{"compound": "2H-Ge", "system": "relaxed from the hexagonal diamond structure", "method": "PET-OMAD-S (machine-learned potential)", "G_H [GPa]": 41.87, "VRH Young's modulus [GPa]": 102.0, "C11 [GPa]": 119.8, "C12 [GPa]": 33.96, "C13 [GPa]": 26.68, "C33 [GPa]": 129.0, "experiment": "Ge (Fd-3m): shear modulus = 54.8 GPa, Young's modulus = 132 GPa"}
{"compound": "HfCo2Si2", "space_group": "I4/mmm, No. 139", "method": "PET-OMAD-S (machine-learned potential)", "G_H [GPa]": 103.6, "VRH Young's modulus [GPa]": 262.7, "C11 [GPa]": 291.5, "C12 [GPa]": 138.7, "C13 [GPa]": 129.3, "C33 [GPa]": 323.5}
{"compound": "scheelite-type NaO4I", "method": "DFT (PBEsol)", "G_H [GPa]": 15.70, "VRH Young's modulus [GPa]": 40.23, "C11 [GPa]": 56.29, "C12 [GPa]": 19.02, "C13 [GPa]": 18.94}
{"compound": "BaS3", "space_group": "P-421m", "system": "-2% biaxial strain in the (110) plane", "method": "DFT (PBEsol)", "G_H [GPa]": 28.78, "VRH Young's modulus [GPa]": 71.91, "energy difference ΔE with respect to the unstrained lattice [meV atom⁻¹]": 6.186, "mean in-plane stress (negative in compression) [GPa]": -2.106, "ν_VRH": 0.249}
{"compound": "ordered ZnS0.5Se0.5", "space_group": "P3m1, No. 156", "method": "DFT (PBEsol)", "G_H [GPa]": 30.67, "VRH Young's modulus [GPa]": 80.42, "C11 [GPa]": 114.1, "C12 [GPa]": 53.49, "C13 [GPa]": 41.79}
{"compound": "AlInO3", "space_group": "R3m, No. 160", "method": "MACE-MPA-0 (machine-learned potential)", "G_H [GPa]": 83.66, "VRH Young's modulus [GPa]": 217.1, "C11 [GPa]": 273.9, "C12 [GPa]": 142.8, "C13 [GPa]": 116.7, "C33 [GPa]": 305.5}
{"compound": "half-Heusler TaFeSb", "space_group": "F-43m", "method": "PET-OMAD-S (machine-learned potential)", "G_H [GPa]": 76.36, "VRH Young's modulus [GPa]": 197.8, "C11 [GPa]": 300.1, "C12 [GPa]": 91.30, "C44 [GPa]": 61.81, "ν_VRH": 0.295}
{"compound": "ordered MgSe0.5S0.5", "space_group": "P4/mmm, No. 123", "method": "DFT (PBEsol)", "G_H [GPa]": 49.10, "VRH Young's modulus [GPa]": 119.8, "highest zone-center phonon frequency of the computed cell [cm^-1]": 264.9, "enthalpy of mixing ΔH_mix from the Fm-3m end members MgS and MgSe [meV atom⁻¹]": 21.89, "ν_VRH": 0.221, "polycrystalline P-wave velocity [km s⁻¹]": 6.234}
{"compound": "InScAl2N4", "space_group": "P4mm, No. 99", "method": "DFT (PBEsol)", "G_H [GPa]": 140.8, "VRH Young's modulus [GPa]": 344.4, "C11 [GPa]": 427.6, "C12 [GPa]": 59.94, "C13 [GPa]": 136.2}
{"compound": "ZnCdS2", "space_group": "P-4m2", "method": "DFT (PBEsol)", "G_H [GPa]": 24.50, "VRH Young's modulus [GPa]": 65.80, "highest zone-center phonon frequency of the computed cell [cm^-1]": 306.0, "enthalpy of mixing ΔH_mix from the F-43m end members ZnS and CdS [meV atom⁻¹]": 16.10, "ν_VRH": 0.343, "polycrystalline P-wave velocity [km s⁻¹]": 4.721}
{"compound": "Al2AgCuS4", "space_group": "I-4, No. 82", "method": "PET-OMAD-S (machine-learned potential)", "G_H [GPa]": 24.53, "VRH Young's modulus [GPa]": 66.76, "highest zone-center phonon frequency of the computed cell [cm^-1]": 442.0, "enthalpy of mixing ΔH_mix from the I-42d end members CuAlS2 and AgAlS2 [meV atom⁻¹]": 10.49, "ν_VRH": 0.361, "polycrystalline P-wave velocity [km s⁻¹]": 5.444}
{"compound": "CaCl2", "space_group": "Fm-3m, No. 225", "method": "PET-OMAD-S+D3(BJ) (machine-learned potential)", "G_H [GPa]": 15.48, "VRH Young's modulus [GPa]": 41.70, "C11 [GPa]": 97.87, "C12 [GPa]": 19.19, "C44 [GPa]": 7.31, "ν_VRH": 0.347}
{"compound": "O3-NaRhO2", "space_group": "R-3m", "method": "DFT-LDA", "G_H [GPa]": 76.19, "VRH Young's modulus [GPa]": 194.2, "C11 [GPa]": 309.5, "C12 [GPa]": 105.0, "C13 [GPa]": 85.33}
{"compound": "LuKS2", "space_group": "R-3m, No. 166", "method": "PET-OMAD-S (machine-learned potential)", "G_H [GPa]": 19.27, "VRH Young's modulus [GPa]": 50.32, "C11 [GPa]": 68.02, "C12 [GPa]": 35.24, "C13 [GPa]": 28.72, "C33 [GPa]": 67.67}
{"compound": "B1 SrSe", "method": "DFT (PBEsol)", "G_H [GPa]": 29.27, "VRH Young's modulus [GPa]": 72.32, "C11 [GPa]": 107.0, "C12 [GPa]": 14.83, "C44 [GPa]": 21.42}
{"compound": "HfNb2C", "space_group": "P63/mmc, No. 194", "method": "PET-MAD-S 1.6 (machine-learned potential)", "G_H [GPa]": 49.39, "VRH Young's modulus [GPa]": 134.2, "C11 [GPa]": 243.6, "C12 [GPa]": 136.6, "C13 [GPa]": 96.73, "C33 [GPa]": 278.3}
{"compound": "ordered AgBr0.25Cl0.75", "space_group": "Pm-3m, No. 221", "method": "GFN1-xTB (tight binding)", "G_H [GPa]": 8.52, "VRH Young's modulus [GPa]": 24.38, "enthalpy of mixing ΔH_mix from the Fm-3m end members AgCl and AgBr [meV atom⁻¹]": -0.194, "ν_VRH": 0.430, "polycrystalline P-wave velocity [km s⁻¹]": 3.503, "transverse acoustic velocity v_T in polycrystalline form [km s⁻¹]": 1.226}
{"compound": "Li2O", "space_group": "Fm-3m", "method": "DFT (PBE)", "G_H [GPa]": 66.41, "VRH Young's modulus [GPa]": 156.1, "C11 [GPa]": 201.9, "C12 [GPa]": 19.20, "C44 [GPa]": 53.54, "experiment": "Young's modulus = 140 GPa (ceramic), C11 = 202 GPa (300 K, inelastic neutron scattering), C12 = 25 GPa, C44 = 59 GPa (300 K, inelastic neutron scattering)"}
{"compound": "GaBAsSb", "space_group": "R3m, No. 160", "system": "biaxially strained by +1.6% in the (0001) plane", "method": "DFT (PBEsol)", "G_H [GPa]": 56.08, "VRH Young's modulus [GPa]": 134.2, "C11 [GPa]": 151.8, "C12 [GPa]": 32.47, "C13 [GPa]": 28.98}
{"compound": "B2 CsBr", "method": "DFT-LDA", "G_H [GPa]": 12.34, "VRH Young's modulus [GPa]": 31.05, "C11 [GPa]": 37.02, "C12 [GPa]": 13.52, "C44 [GPa]": 12.76, "ν_VRH": 0.258, "experiment": "shear modulus = 8.8 GPa (cubic, 293 K, polycrystal average from single-crystal data), Young's modulus = 23 GPa (cubic, polycrystal, 293 K), C11 = 30.7 GPa, C12 = 8.07 GPa (CsCl type, single crystal, 298 K, adiabatic), C44 = 7.5 GPa (CsCl structure, single crystal, 298 K, adiabatic, ultrasonic), Poisson's ratio = 0.259 (polycrystal, 300 K, Hill average computed from single-crystal elastic constants)"}
{"compound": "rock-salt ScN", "space_group": "Fm-3m", "method": "r2SCAN meta-GGA", "G_H [GPa]": 169.5, "VRH Young's modulus [GPa]": 402.4, "C11 [GPa]": 420.0, "C12 [GPa]": 111.3, "C44 [GPa]": 180.4}
{"compound": "MgKSb", "space_group": "P4/nmm, No. 129", "method": "DFT (PBEsol)", "G_H [GPa]": 15.28, "VRH Young's modulus [GPa]": 37.91, "C11 [GPa]": 56.13, "C12 [GPa]": 7.71, "C13 [GPa]": 14.14, "C33 [GPa]": 37.00}
{"compound": "Co2LiNaO4", "space_group": "R-3m, No. 166", "system": "m/n superlattice, m = 1, n = 1", "method": "PET-MAD-S 1.6 (machine-learned potential)", "G_H [GPa]": 92.37, "VRH Young's modulus [GPa]": 229.7, "C11 [GPa]": 340.5, "C12 [GPa]": 96.80, "C13 [GPa]": 64.87, "C33 [GPa]": 237.3}
{"compound": "Mo3Ti", "space_group": "Cmmm, No. 65", "method": "PET-MAD-S 1.6 (machine-learned potential)", "G_H [GPa]": 76.78, "VRH Young's modulus [GPa]": 199.9, "ν_VRH": 0.302, "polycrystalline P-wave velocity [km s⁻¹]": 5.545, "transverse acoustic velocity v_T in polycrystalline form [km s⁻¹]": 2.955, "θ_D from elastic constants [K]": 391.3}
{"compound": "zinc-blende ZnS", "space_group": "F-43m, No. 216", "method": "PET-OMAD-S (machine-learned potential)", "G_H [GPa]": 33.33, "VRH Young's modulus [GPa]": 87.21, "C11 [GPa]": 102.4, "C12 [GPa]": 62.39, "C44 [GPa]": 46.96, "ν_VRH": 0.308, "experiment": "shear modulus = 33 GPa (cubic, polycrystal, 293 K, isotropic average from single-crystal data), Young's modulus = 74.5 GPa (Cleartran grade), C11 = 106.7 GPa (zincblende), C12 = 65.3 GPa (single crystal, 300 K), C44 = 46.2 GPa (cubic ZnS structure), Poisson's ratio = 0.29 (sphalerite, CVD material)"}
{"compound": "Al2GaNAs2", "space_group": "I-4m2, No. 119", "method": "DFT (PBEsol)", "G_H [GPa]": 48.46, "VRH Young's modulus [GPa]": 124.2, "C11 [GPa]": 177.7, "C12 [GPa]": 61.92, "C13 [GPa]": 70.99, "C33 [GPa]": 108.2}
{"compound": "rock-salt RbH", "space_group": "Fm-3m", "method": "DFT (PBEsol)", "G_H [GPa]": 9.15, "VRH Young's modulus [GPa]": 22.06, "C11 [GPa]": 28.39, "C12 [GPa]": 4.58, "C44 [GPa]": 7.66}
{"compound": "hcp Lu", "method": "PET-OMat-S (machine-learned potential)", "G_H [GPa]": 25.65, "VRH Young's modulus [GPa]": 63.25, "C11 [GPa]": 73.55, "C12 [GPa]": 21.13, "C13 [GPa]": 23.76, "C33 [GPa]": 71.03, "experiment": "shear modulus = 27.2 GPa (single crystal, Hill average of measured single-crystal constants), Young's modulus = 68.6 GPa (hcp, 298 K), C11 = 86.2 GPa (295 K, measured values compiled by Hearmon), C12 = 32 GPa (single crystal, ultrasonic), C13 = 28.1 GPa (hcp, single crystal, 147.4 K), C33 = 80.9 GPa (295 K, measured values compiled by Hearmon)"}
{"compound": "Hf4CN2", "space_group": "I4/mmm, No. 139", "method": "PET-MAD-S 1.6 (machine-learned potential)", "G_H [GPa]": 147.3, "VRH Young's modulus [GPa]": 351.7, "C11 [GPa]": 440.4, "C12 [GPa]": 81.50, "C13 [GPa]": 77.13, "C33 [GPa]": 373.6}
{"compound": "rock-salt NaBr", "space_group": "Fm-3m, No. 225", "method": "PET-OMAD-S (machine-learned potential)", "G_H [GPa]": 12.31, "VRH Young's modulus [GPa]": 30.83, "C11 [GPa]": 44.69, "C12 [GPa]": 8.74, "C44 [GPa]": 9.52, "highest zone-center phonon frequency of the computed cell [cm^-1]": 149.9, "experiment": "shear modulus = 11.41 GPa (rock salt, 300 K, Hill average of single-crystal constants, ultrasonic pulse), Young's modulus = 30 GPa (polycrystal, 298 K), C11 = 40 GPa (cubic, single crystal, 298 K), C12 = 10.01 GPa (300 K), C44 = 10.7 GPa (4.2 K)"}
{"compound": "NaLiS", "space_group": "F-43m", "method": "DFT (PBEsol)", "G_H [GPa]": 13.72, "VRH Young's modulus [GPa]": 36.36, "highest zone-center phonon frequency of the computed cell [cm^-1]": 359.5, "enthalpy of mixing ΔH_mix from the Fm-3m end members Li2S and Na2S [meV atom⁻¹]": 74.54, "ν_VRH": 0.325, "polycrystalline P-wave velocity [km s⁻¹]": 5.467}
{"compound": "B3 ZnO", "method": "DFT (PBEsol)", "G_H [GPa]": 38.88, "VRH Young's modulus [GPa]": 107.2, "energy difference ΔE with respect to the wurtzite phase [meV atom⁻¹]": 6.99, "ν_VRH": 0.378, "polycrystalline P-wave velocity [km s⁻¹]": 5.886, "experiment": "ZnO (P63mc): shear modulus = 44.2 GPa, Young's modulus = 116 GPa (ceramic, 298 K, 1.8% porosity), longitudinal speed of sound = 6.4 km/s (300 K); ZnO (hexagonal, P63mc): Poisson's ratio = 0.358 (293 K, polycrystal average from single-crystal data)"}